Q: What does SevenNet-0 (machine-learned potential) give for LuNbS4 (C2/c)?
A: The volume is 21.3 Å³/atom.

Task: estimate the PBEsol result for NaIn$_3$ (Pm-3m).
Answer: volume 24.7 Å³/atom

Q: What does r2SCAN give for Zr$_2$V$_2$Si$_3$ (C2/m)?
A: The volume is 15.9 Å³/atom.

Task: estimate the MACE-MPA-0 (machine-learned potential) result for InSn$_2$Sb$_3$ (Cm).
Answer: volume 37.2 Å³/atom

Task: estimate the PBEsol result for NbPt$_3$ (Pm-3m).
Answer: volume 15.4 Å³/atom
In experiments on NbPt3 (P21/m), the volume is 15.35 Å³/atom (diffraction).

Q: What does PET-MAD-S 1.6 (machine-learned potential) give for NaCuCdS$_2$ (P3m1) (at 3 gigapascals)?
A: The volume is 18.8 Å³/atom.

Task: estimate the HSE06+D3 result for LaClAt$_2$ (R3m).
Answer: volume 40.0 Å³/atom

Task: estimate the PBEsol result for ordered Ta$_{0.25}$Nb$_{0.75}$As (Cm).
Answer: volume 17.1 Å³/atom

Q: What does PBE0 give for Mg2LiAlSe4 (I-42m)?
A: The volume is 24.7 Å³/atom.

Q: What does HSE06 give for TiNi$_2$In (P4/mmm)?
A: The volume is 14.3 Å³/atom.

Task: estimate the PET-OMat-S (machine-learned potential) result for TiMoNiCo$_5$ (Pmm2).
Answer: volume 11.7 Å³/atom

Q: What does PET-OMat-S (machine-learned potential) give for CoSb2-type iridium pernitride?
A: The volume is 9.4 Å³/atom.

Q: What does LDA give for Mg2SiS4 (P-3m1)?
A: The volume is 19.1 Å³/atom.

Q: What does PBEsol give for VRu2Ga (P42/mmc)?
A: The volume is 13.2 Å³/atom.

Q: What does HSE06 give for CsO2Cl (Cmcm)?
A: The volume is 24.2 Å³/atom.

Q: What does HSE06 give for Ba$_2$PtCu (R3m) (under biaxial strain of -1.5% in the (0001) plane)?
A: The volume is 36.9 Å³/atom.

Q: What does r2SCAN give for Gd2Cu2S5 (P42/m)?
A: The volume is 20.5 Å³/atom.

Q: What does PET-MAD-S 1.6+D3(BJ) (machine-learned potential) give for Kr (Im-3m) (at 1 GPa)?
A: The volume is 39.0 Å³/atom.

Task: estimate the SevenNet-l3i5 (machine-learned potential) result for SrCuTeO6 (P-31m).
Answer: volume 14.5 Å³/atom

Task: estimate the PBEsol result for Hf$_5$Al$_2$N$_3$ (R-3m) (-1% uniaxial strain parallel to [11-20]).
Answer: volume 14.5 Å³/atom

Task: estimate the r2SCAN result for zincblende zinc polonide.
Answer: volume 31.6 Å³/atom
Experiment gives it a volume of 31.39 Å³/atom (diffraction).

Task: estimate the PBEsol result for MoRu$_3$ (Pmm2).
Answer: volume 13.8 Å³/atom

Q: What does mBEEF give for InCoS2 (R-3m)?
A: The volume is 18.5 Å³/atom.

Task: estimate the PBEsol result for Mn$_2$FeCo$_4$Ni$_5$ (Pmm2) (under biaxial strain of +1.5% in the (001) plane).
Answer: volume 10.7 Å³/atom

Task: estimate the PET-OMat-S (machine-learned potential) result for CsVCl3 (P63/mmc).
Answer: volume 29.8 Å³/atom
Measurements on CsVCl3 (P63/mmc) find a volume of 27.28 Å³/atom (diffraction).

Q: What does PET-OMat-S (machine-learned potential) give for AgInGa$_5$ (P4/mmm) (under biaxial strain of -1.2% in the (110) plane) (remark: doubtful: it relaxed to a cell whose proportions differ from the given one's by over 8%)?
A: The volume is 20.9 Å³/atom.

Task: estimate the PBEsol result for Ca$_2$Cu$_3$AlPb$_4$ (P-4m2).
Answer: volume 22.8 Å³/atom

Q: What does r²SCAN+D3(BJ) give for PbRuO$_3$ (P2$_1$/m) (at 2 gigapascals)?
A: The volume is 12.8 Å³/atom.

Task: estimate the r2SCAN result for PdAg$_2$CuIn$_2$ (P3m1).
Answer: volume 17.3 Å³/atom

Task: estimate the rev-vdW-DF2 result for AuBr$_3$ (gold(III) bromide) (P2$_1$/c).
Answer: volume 30.3 Å³/atom

Q: What does PBEsol give for Li$_2$HgSnS$_2$Te$_2$ (P1)?
A: The volume is 27.1 Å³/atom.

Q: What does PBEsol give for BaNiBiO$_6$ (P312)?
A: The volume is 15.2 Å³/atom.